Within r2SCANh, In₄AlP₃As₂ (I-4m2) (constrained to the In₄AlP₃Sb₂ lattice) is found to have a calculated minimum vertical band gap of 0.884 eV. Within WC, cinnabar-type cadmium telluride (sheared by +2.4% between the [11-20] and [0001] axes) (remark: doubtful: the gap is so narrow that the bands may be crossed or inverted) is found to have a calculated minimum vertical band gap of 0.147 eV. In the lab, unstrained CdTe (F-43m) shows a band gap of 1.44 eV. tin dioxide (SnO₂) (Fd-3m) (under uniaxial strain of -1.2% in the [110] direction) was studied in DD-r2SCANH, where its calculated minimum vertical band gap equals 5.113 eV. Experiment gives unstrained SnO2 (tetragonal, P42/mnm) a band gap of 3.6 eV. GeAs₄STe₆ (P-3m1) (ε_biax = +1.5% in the (0001) plane) was studied in r2SCAN+rVV10, where its calculated minimum vertical band gap equals 0.428 eV. C₈H₂Cl₄O₄ (C2/m) (P = 4.5 GPa) was studied in optB86b-vdW, where its calculated minimum vertical band gap equals 3.266 eV. CsS₃ (P-1) was studied in r2SCANh, where its calculated minimum vertical band gap equals 2.603 eV. InGaSSe (R3m) (ε_biax = -0.8% in the (0001) plane) was studied in r2SCAN0, where its calculated minimum vertical band gap equals 2.644 eV. C₃₀H₃₂N₂O₂ (P-1) (P = 2 GPa) was studied in TASK, where its calculated minimum vertical band gap equals 1.055 eV.